[revPBE] scheelite-type CaMoO₄: static permittivity = 14; vs experiment: static permittivity = 10.79 (scheelite, tetragonal, ceramic, microwave dielectric measurement)
[r²SCAN+D3, with HSE06's ε∞] orthorhombic TbMnO₃: static permittivity = 17; vs experiment: static permittivity = 16.27 (single crystal, along a, 300 K, infrared reflectivity)
[HSE06 hybrid DFT] orthoferrite YbFeO₃ (Pnma, #62): static permittivity = 29
[B3LYP] fluorite CdF₂: static permittivity = 9; vs experiment: static permittivity = 8.33 (fluorite, 298 K)
[r2SCAN meta-GGA] BaEr₂ZnO₅ (Pnma, #62): static permittivity = 18; vs experiment: static permittivity = 16.3 (ceramic, at 9.9 GHz)
[r²SCAN0] MgGa₂S₄ (C2/c, #15): static permittivity = 9
[r²SCAN0] geikielite (MgTiO₃) (R3̄, #148): static permittivity = 17; vs experiment: static permittivity = 17 (ceramic, at 5 GHz)
[r²SCAN+U, with HSE06's ε∞] Gd-211 (BaGd₂CuO₅): static permittivity = 20; vs experiment: static permittivity = 16 (ceramic, microwave frequency)
[r²SCAN+U, with HSE06's ε∞] CuSO₄ (Pnma, #62): static permittivity = 7; vs experiment: static permittivity = 10.3 (298 K)
[PBEsol+U] scheelite-type EuWO₄ (remark: on the crystal relaxed again in that): static permittivity = 11; vs experiment: static permittivity = 7.3 (scheelite type, at 450 kHz)
[r²SCANh] ZrO₂ (P4₂/nmc, #137): static permittivity = 50; vs experiment: static permittivity = 26 (tetragonal, ceramic, 298 K, at 100 kHz)
[B3LYP] kotoite (Mg₃(BO₃)₂): static permittivity = 8; vs experiment: static permittivity = 7.2 (powder, microwave dielectric measurement)
[B3LYP] thortveitite-type Mn2P2O7 (C2/m): static permittivity = 10; vs experiment: static permittivity = 7.34 (ceramic, microwave frequency)
[revPBE+D3] BaGa2Si2O8 (C2/c): static permittivity = 9; vs experiment: BaGa2Si2O8 (phase not stated): static permittivity = 7.6 (ceramic, at microwave frequency)
[RPBE] Ca₂AlNbO₆ (P2₁/c, #14): static permittivity = 31; vs experiment: static permittivity = 30 (dielectric resonator)
[r²SCAN+D3, with HSE06's ε∞] BiMn2O5 (Pbam): static permittivity = 26
[PBE0] B1 NaBr: static permittivity = 7; vs experiment: static permittivity = 5.99 (NaCl structure)
[r²SCAN+D4] KTP-type KTiO(AsO₄): static permittivity = 19; vs experiment: static permittivity = 18
[revPBE] MgTe2O5 (Pbcn): static permittivity = 16; vs experiment: static permittivity = 10.5 (ceramic, at 5.3 GHz)
[B3LYP] rock-salt CaO (Fm3̄m, #225): static permittivity = 15; vs experiment: static permittivity = 12 (NaCl type)
[r²SCAN+D3] gamma'-Bi₂MoO₆ (remark: D3 may have made this false): static permittivity = 28
[BLYP] beta-GaS (P6₃/mmc, #194) (remark: it relaxed far from the starting structure): static permittivity = 5; vs experiment: static permittivity = 8.63 (average over crystal directions)
[BLYP] α-Na₂MoO₄: static permittivity = 7; vs experiment: static permittivity = 4.1 (α, ceramic, at 13.394 GHz, sintered at 660 °C)
[r²SCAN+D4] SrGa₂S₄ (Fddd, #70): static permittivity = 9; vs experiment: static permittivity = 14 (orthorhombic)
[r²SCAN, with HSE06's ε∞] green phase BaY₂CuO₅: static permittivity = 18; vs experiment: static permittivity = 8.29 (ceramic, at 1 MHz and 10 MHz, sintered density 5.04 g/cm3)
[r²SCAN+rVV10, with PBEsol+U's ε∞] α′-NaV₂O₅: static permittivity = 13; vs experiment: static permittivity = 10.2 (single crystal, along a, far-infrared interference fringes at 1.2 THz)
[r²SCANh] wurtzite AlN: static permittivity = 8; vs experiment: static permittivity = 8.5 (wurtzite, 300 K)
[r2SCAN meta-GGA] rock-salt BaO: static permittivity = 59; vs experiment: static permittivity = 34 (at 248 and 333 K, 600 MHz)
[HSE06 hybrid DFT] magnesite (MgCO₃): static permittivity = 7; vs experiment: static permittivity = 6.61 (powder, coaxial line at 900 MHz)
[revPBE] beta-Ga₂O₃ (C2/m, #12): static permittivity = 13; vs experiment: static permittivity = 10 (approximate)
[PBEsol+U] orthorhombic CuGeO₃ (remark: on the crystal relaxed again in that, with a U of 7 eV on Cu): static permittivity = 8
[r²SCAN+D4, with HSE06's ε∞] spinel CdCr₂O₄: static permittivity = 10